First-principles data

Calculations on Ag3SbO4 [P4122] with DFT-HSE06 yield a calculated E_g (direct) of 1.45 eV, a calculated E_g^SOC of 1.15 eV, a calculated density of 7.48 g/cm³ and an E_hull (compound itself excluded from the hull) of 20 meV per atom. With DFT-PBEsol, we obtain for Zr3GeO8 [I-42m] a total magnetic moment per atom of 0.00 μB/atom. Calculations on Ho2O2S [P-3m1] with DFT-r2SCAN (remark: 4f moments left out) yield a total magnetic moment per atom of 0.00 μB/atom. With DFT (LDA), we obtain for the (100) face of Ba3Ge5 [Cmcm] a workfunction of 2.58 eV. With DFT-r2SCAN, we obtain for PtAgTe4 [P2/m] a shear modulus of 24 GPa and a modulus of elasticity of 61 GPa. With r²SCAN+rVV10, we obtain for Ca3Al3N5 [P-1] a calculated density of 3.13 g/cm³, an E_hull (compound itself excluded from the hull) of -5 meV per atom and an energy of cohesion of 5.26 eV atom⁻¹. With DFT-r2SCAN, we obtain for the (10-10) face of Ti2CS [P63/mmc] a workfunction of 3.95 eV. Calculations on double perovskite CrMn2SbO6 with r²SCAN+U+rVV10 yield an atomic volume of 10.6 Å^3/atom. In the lab, it shows a volume of 10.63 Å³/atom (300 K, diffraction). With r²SCAN+rVV10, we obtain for AlIn2N3 [Imm2] a total magnetic moment per atom of 0.00 μB/atom. Calculations on Ca2Ir3Al9 [Cmcm] with DFT-r2SCAN yield an elongation of the Wulff shape of 1.02, an ECS flatness of 1, a Wulff area fraction of the main facet family of 19 %, a Wulff-shape surface energy Σγ_hkl A_hkl/ΣA_hkl of 1.543 J/m^2, a formation energy of a 5-nanometer particle of -0.602 eV atom⁻¹ and a Wadell sphericity of the Wulff polyhedron of 0.96. Calculations on In7AgMg4 [C2/m] with r²SCAN+rVV10 yield a bulk modulus K of 52 GPa. Calculations on KV3O8 (potassium trivanadate) [P21/m] with DFT-r2SCAN yield a total magnetic moment per atom of 0.00 μB/atom. Calculations on the (10-12) face of MoHf2C3 [P-3m1] with DFT-r2SCAN yield a workfunction of 3.63 eV. With DFT-r2SCAN, we obtain for Sc2O5Te [P21/c] a calculated density of 4.46 g/cm³, an E_hull (compound itself excluded from the hull) of 10 meV per atom and an energy of cohesion of 5.90 eV atom⁻¹. Calculations on Ir2SbO6 [C2/m] with r²SCAN+rVV10 yield a formation energy from the elements of -1.02 eV atom⁻¹. With DFT-r2SCAN, we obtain for PdSrAs [P63/mmc] a calculated density of 6.28 g/cm³, an E_hull (compound itself excluded from the hull) of -47 meV per atom, an energy of cohesion of 4.00 eV atom⁻¹ and a N(E_F) of 0.60 per eV per atom. With DFT-r2SCAN, we obtain for Li4Pt3Si [R32] a total magnetic moment per atom of 0.00 μB/atom. Calculations on CrOCl [Pmmn] with r²SCAN+rVV10 yield a formation energy from the elements of -2.06 eV atom⁻¹. Experiment gives it a formation enthalpy of -566.47 kJ/mol (298 K). Calculations on a dilute As impurity in VTa2C2 [R-3m] with DFT-r2SCAN yield a C-site substitutional solution enthalpy of As of 2.61 eV, a ΔH_sol(As on C site) at saturation of 3.40 eV and a volume change per As atom substituting for C of 12.2 Å3. With DFT-r2SCAN, we obtain for Y2Cu3Si [P21/m] a root mean square Fermi velocity of 4.24 10⁵ m/s, an intraband plasma frequency for a-axis polarisation of 2.40 eV, an intraband plasma frequency for b-axis polarisation of 3.97 eV and a Drude plasma frequency for E ∥ c of 3.20 eV. Calculations on ordered CdTe0.75S0.25 [Pmm2] with derived from a search for surface states (r²SCAN+rVV10) (remark: may differ on a face or cut of like energy) yield a semi-local surface gap normalised to the bulk value, E_g,surf/E_g,bulk of 100 %. With DFT-r2SCAN, we obtain for SnZnLa [P63/mmc] a calculated density of 6.80 g/cm³, an E_hull (compound itself excluded from the hull) of -90 meV per atom, an energy of cohesion of 3.66 eV atom⁻¹ and a N(E_F) of 0.15 per eV per atom. Calculations on Sn3Co2 [C2/c] with DFT-r2SCAN yield a calculated density of 8.29 g/cm³, an E_hull (compound itself excluded from the hull) of 138 meV per atom, an energy of cohesion of 3.71 eV atom⁻¹ and a N(E_F) of 0.33 per eV per atom. Calculations on W13Ti3 [Amm2] with DFT-r2SCAN yield a calculated density of 16.61 g/cm³, an E_hull (compound itself excluded from the hull) of 29 meV per atom, an energy of cohesion of 7.41 eV atom⁻¹ and a N(E_F) of 0.56 per eV per atom.